First-principles data

Formula  Symmetry  Case  Method  Remark  Highest Γ-point phonon frequency [1/cm]  lab value
silver subfluoride (Ag2F)  P-3m1  uniaxial strain ∥ [1-100]: +2%, transverse dimensions constant  r²SCAN  without LO-TO splitting  249  -
cristobalite-type boron arsenate  I-4  at 10 GPa  PBEsol  without LO-TO splitting  966  -
cubic ZrCoAs  F-43m  -  r²SCAN  without LO-TO splitting  253  -
α-magnesium  -  ε_biax = +1.5% in the (10-10) plane  PBEsol  doubtful; without LO-TO splitting  242  unstrained Mg (hcp, P63/mmc): highest zone-centre phonon = 7.23 THz (290 K, Γ3+ mode, from force-constant fit to measured phonon data)
cubic gold diantimonide  Pa-3  at 8 GPa  PET-OMAD-S (machine-learned potential)  without LO-TO splitting  190  -
tetragonal SrWSe4  I4_1/a  -  PBEsol  without LO-TO splitting  314  -
tetragonal TiSiC2  P-4m2  at the lattice parameters of GeSiC2  LDA  without LO-TO splitting  802  -
breithauptite (NiSb)  P63/mmc  -  PBEsol  without LO-TO splitting  266  -
palladinite (palladium oxide)  -  at 5 GPa  RPBE  without LO-TO splitting  571  PdO (P42/mmc) at ambient pressure: highest zone-centre phonon = 651 cm⁻¹ (single crystal, polarized Raman scattering)
L10 PtZn  -  at 5 GPa  PET-OMAD-S (machine-learned potential)  without LO-TO splitting  216  -
tetragonal In2PSb  P-4m2  -  LDA  without LO-TO splitting  288  -
CsCl-type YZn  -  -  PBEsol  without LO-TO splitting  148  -